Simulation summary

Sn3Pt2Sb3 in #148 was studied in r²SCAN, where its calculated density equals 8.81 g/cc, its decomposition energy ΔE_d (compound minus competing phases) equals -11 meV atom⁻¹, its cohesive energy equals 3.99 eV/atom and its density of states at the Fermi energy equals 0.23 per eV per atom. Within r2SCAN+rVV10, TlGeAsTe in #31 is found to have a calculated density of 6.88 g/cc, a decomposition energy ΔE_d (compound minus competing phases) of 95 meV atom⁻¹ and a cohesive energy of 3.09 eV/atom. Lu2Ba2O5 in #51 was studied in HSE06, where its formation energy equals -3.1 eV/atom. Within r2SCAN+U, Sr2TiVO6 in I4/mmm is found to have a total magnetic moment per atom of 0.0 μB/atom. C5H3NI2 in #42 was studied in r2SCAN+D4, where its total magnetic moment per atom equals 0.0 μB/atom. Within r²SCAN, Tm2SeS2 in #1 is found to have a mean atomic volume of 26 Å³/atom. Within r²SCAN, NdLi in #221 (remark: 4f moments left out) is found to have a largest atomic magnetic moment of 0.22 μB, a magnetisation μ_0M of 0.11 T, a magnitude of the spin polarisation P at the Fermi energy of 5 % and a FM stabilisation energy against the most favourable competing order of 11.9 meV per magnetic atom. Within r2SCAN+U, CrMnGeO6 in #12 is found to have a calculated lowest direct bandgap of 0.77 eV. AlSb in #216 was studied in r²SCAN, where its total magnetic moment per atom equals 0.0 μB/atom. Within HSE06, ZnNaAs in #187 is found to have a calculated band gap E_g of 0.9 eV. AgHCl3 in #62 (bands: r2scan) was studied in r²SCAN, where its frontier d-band width W equals 1.80 eV, its t_max (frontier d bands) equals 0.185 eV and its spread in frontier d-orbital energies ε_d equals 0.00 eV. Cs3V2Br9 in P-3m1 (double counting: following, kelvin: 600) was studied in PBEsol+DMFT at 600 K, paramagnetic, where its max. long-lived local moment m_z (DMFT, PM phase) equals 2.1 μB. ordered Ta0.5Nb0.5O2Cl in #11 was studied in r2SCAN+rVV10, where its mean atomic volume equals 16 Å³/atom. SCl5PO in #2 was studied in r2SCAN+rVV10, where its calculated density equals 2.13 g/cc, its decomposition energy ΔE_d (compound minus competing phases) equals 40 meV atom⁻¹ and its cohesive energy equals 2.88 eV/atom. Within HSE06, ScBiK2Te4 in #166 is found to have a total magnetic moment per atom of 0.0 μB/atom. Within r²SCAN, Ba2Mn2SnAs4 in Ibam is found to have a total magnetic moment per atom of 0.0 μB/atom. VO in #12 was studied in r2SCAN+U, where its calculated density equals 5.23 g/cc and its density of states at the Fermi energy equals 0.15 per eV per atom. As measured, VO (rock-salt, Fm-3m) has a density of 5.758 g/cm³ (287 K). RbP2ON3 in P21 was studied in r2SCAN+rVV10, where its calculated density equals 3.36 g/cc, its decomposition energy ΔE_d (compound minus competing phases) equals 8 meV atom⁻¹ and its cohesive energy equals 4.77 eV/atom. VMnNi2Sb2 in P-4m2 was studied in GGA-PBE, where its mean atomic volume equals 17 Å³/atom. Within a test of r2SCAN's magnetic order (no splitting calculated), CrAgSe2 in #186 is found to have an average altermagnetic spin splitting (HSE06) of 0.000 eV. CrMgO2 in #53 was studied in r2SCAN+U, where its calculated density equals 3.98 g/cc and its decomposition energy ΔE_d (compound minus competing phases) equals 333 meV atom⁻¹. Within r²SCAN, VLaO3 in #74 is found to have a mean atomic volume of 12 Å³/atom. In the lab, VLaO3 (Pnma) shows a volume of 12.11 Å³/atom (diffraction). Within r²SCAN, NaCo2InS4 in P-3m1 is found to have a largest atomic magnetic moment of 2.28 μB, a magnetisation μ_0M of 0.00 T and a FM stabilisation energy against the most favourable competing order of -114 meV per magnetic atom. pyrite-type MgSe2 in #205 was studied in GGA-PBE, where its formation energy equals -0.8 eV/atom. Within r2SCAN+rVV10, NaLiBe2N2 in P21 is found to have a calculated band gap E_g of 2.5 eV. Within GGA-PBE, Mn2CsAsS in #107 is found to have a total magnetic moment per atom of 0.0 μB/atom. Within GGA-PBE, NbTi in #227 is found to have a compression modulus of 132 GPa. Within r2SCAN+U, trirutile-type Li2MoF6 in P42/mnm is found to have a mean atomic volume of 11 Å³/atom. In the lab, it shows a volume of 11.21 Å³/atom (diffraction). Within r²SCAN, CsCo3S4 in Ima2 is found to have a largest atomic magnetic moment of 2.34 μB and a magnetisation μ_0M of 0.00 T. FeAgOBr2 in #15 was studied in r2SCAN+U+rVV10, where its mean atomic volume equals 24 Å³/atom. Nd2SbO2 in #139 was studied in r²SCAN, where its mean atomic volume equals 22 Å³/atom. PdCs2H2 in #139 was studied in r²SCAN, where its mean atomic volume equals 27 Å³/atom.